Computed values

Q: What does LDA give for Al1 N1 P1 Sb1 (R3m)?
A: The mean atomic volume is 18 Å^3/atom.

Q: What does PBEsol give for NaCl-type MgSe?
A: The mean atomic volume is 20 Å^3/atom.

Task: estimate the PBEsol result for Ru2Ir2Co intermetallic (R3m).
Answer: mean atomic volume 13 Å^3/atom

Q: What does MACE-MPA-0 (machine-learned potential) give for KNaVF6 (potassium sodium vanadium fluoride) (F-43m) ((001) in-plane biaxial strain of -2%)?
A: The mean atomic volume is 16 Å^3/atom.

Task: estimate the SevenNet-l3i5 (machine-learned potential) result for Lu2YAl3O9 (Cmmm).
Answer: mean atomic volume 10 Å^3/atom

Task: estimate the PBE result for C2 Si1 Ta1 (P3m1).
Answer: mean atomic volume 12 Å^3/atom

Q: What does PBEsol give for Ge1 O4 Pb1 Rb2 (C2)?
A: The mean atomic volume is 21 Å^3/atom.

Task: estimate the GFN1-xTB (tight binding) result for Ge (I4/mmm).
Answer: mean atomic volume 26 Å^3/atom
Experiment gives Ge (Fd-3m) a volume of 22.64 Å³/atom (298 K, diffraction).

Q: What does r2SCAN give for MgSnPbBr6 (P312) (at 8 GPa)?
A: The mean atomic volume is 27 Å^3/atom.

Task: estimate the PBE result for C14 Ge1 Sn1 (P-4m2) ((001) in-plane biaxial strain of -1%).
Answer: mean atomic volume 8 Å^3/atom

Task: estimate the PBEsol result for LaGa2 intermetallic (P6/mmm).
Answer: mean atomic volume 23 Å^3/atom
In the lab, it shows a volume of 23.79 Å³/atom (diffraction).

Q: What does LAK give for ScInN2 (scandium indium nitride) (R-3m) ((0001) in-plane biaxial strain of -1%)?
A: The mean atomic volume is 12 Å^3/atom.

Q: What does PBE give for γ-Bi2Sn2O7 (ε_[001] = +2%, uniaxial)?
A: The mean atomic volume is 14 Å^3/atom.

Task: estimate the LDA result for Co2 Ge1 Si1 (P4/mmm) (ε_[110] = -1%, uniaxial).
Answer: mean atomic volume 11 Å^3/atom

Q: What does PBE give for NaCl-type CsI ((111) in-plane biaxial strain of +1%)?
A: The mean atomic volume is 61 Å^3/atom.
Measurements on unstrained CsI (Pm-3m) find a volume of 47.62 Å³/atom (diffraction).

Q: What does MACE-MPA-0 (machine-learned potential) give for Pd2Ni2GeSi3 (Pm) (-3.6% biaxial strain in the (010) plane)?
A: The mean atomic volume is 14 Å^3/atom.

Task: estimate the PBEsol result for PtNi3Al4 (R3) (at 3 GPa).
Answer: mean atomic volume 12 Å^3/atom

Q: What does PBEsol give for As2 Br2 Mn1 V1 (Pm)?
A: The mean atomic volume is 20 Å^3/atom.

Task: estimate the PBE result for RbCuAlN2 (P-4m2).
Answer: mean atomic volume 17 Å^3/atom

Task: estimate the LDA result for GeSnO2 (P4mm).
Answer: mean atomic volume 15 Å^3/atom

Q: What does PBE give for Al2TaNbO8 (aluminum tantalum niobium oxide) (Cm) ((010) in-plane biaxial strain of -2.4%)?
A: The mean atomic volume is 12 Å^3/atom.

Q: What does rigid-ion Morse (force field) give for Mg2ZnO3 (P-6m2) (+0.5% biaxial strain in the (0001) plane)?
A: The mean atomic volume is 11 Å^3/atom.

Q: What does PBE give for SnPb2S3 (tin lead sulfide) (Immm) ((001) in-plane biaxial strain of +3%)?
A: The mean atomic volume is 28 Å^3/atom.

Task: estimate the MACE-MPA-0 (machine-learned potential) result for Ge1 Si1 Ta6 (Pm-3).
Answer: mean atomic volume 16 Å^3/atom

Task: estimate the GFN1-xTB (tight binding) result for ZrTi7N4 (zirconium titanium nitride) (Cm) ((001) in-plane biaxial strain of -2%) (remark: doubtful: it relaxed to a cell whose proportions differ from the given one's by over 8%).
Answer: mean atomic volume 12 Å^3/atom

Task: estimate the SevenNet-0 (machine-learned potential) result for H2 Na2 O1 Te1 (Pm).
Answer: mean atomic volume 19 Å^3/atom

Q: What does PET-MAD-S 1.6+D3(BJ) (machine-learned potential) give for In5AlAs6 (indium aluminum arsenide) (P3m1)?
A: The mean atomic volume is 27 Å^3/atom.

Task: estimate the MACE-MPA-0 (machine-learned potential) result for CaNi2Si2 (calcium nickel silicide) (I4/mmm).
Answer: mean atomic volume 15 Å^3/atom

Q: What does LDA give for beta-WP2 (ε_[100] = -2.4%, uniaxial)?
A: The mean atomic volume is 14 Å^3/atom.
When unstrained WP2 (Cmc21) is measured, the volume is 14.64 Å³/atom (diffraction).

Task: estimate the PBEsol result for Zr6PtZn intermetallic (Pm-3).
Answer: mean atomic volume 20 Å^3/atom

Q: What does rev-vdW-DF2 give for Mo1 Se3 Sn1 Te1 (P3m1)?
A: The mean atomic volume is 25 Å^3/atom.

Q: What does GFN1-xTB (tight binding) give for C1 Si1 (Pm)?
A: The mean atomic volume is 11 Å^3/atom.
Experimentally, C1 Si1 (R3m) has a volume of 10.33 Å³/atom (diffraction).